Computed values

Calculations on Lu2C3N6 in R-3c (lattice parameters set to Sc2C3N6 values) with DFT-r2SCAN (remark: without LO-TO splitting) yield a highest phonon wavenumber at q = 0 (without LO–TO splitting) of 2357 cm^-1. Experiment gives unstrained Lu2C3N6 (R-3c) a highest zone-centre phonon of 2080 cm⁻¹ (infrared).
Calculations on Fe6CoNi2Si3 in Imm2 with HSE12 yield a magnetic moment of 1.42 μB per atom.
With DFT-r2SCAN, we obtain for Al3PAsSb in Cm (at 1 GPa) a maximum distance from As to its first-shell neighbors of 2.465 Å and a volume change of -1.334 %.
With OFR2, we obtain for NbC in P-6m2 a V/N of 11.5 Å^3/atom. Experimentally, NbC (Fm-3m) has a volume of 11.16 Å³/atom (diffraction).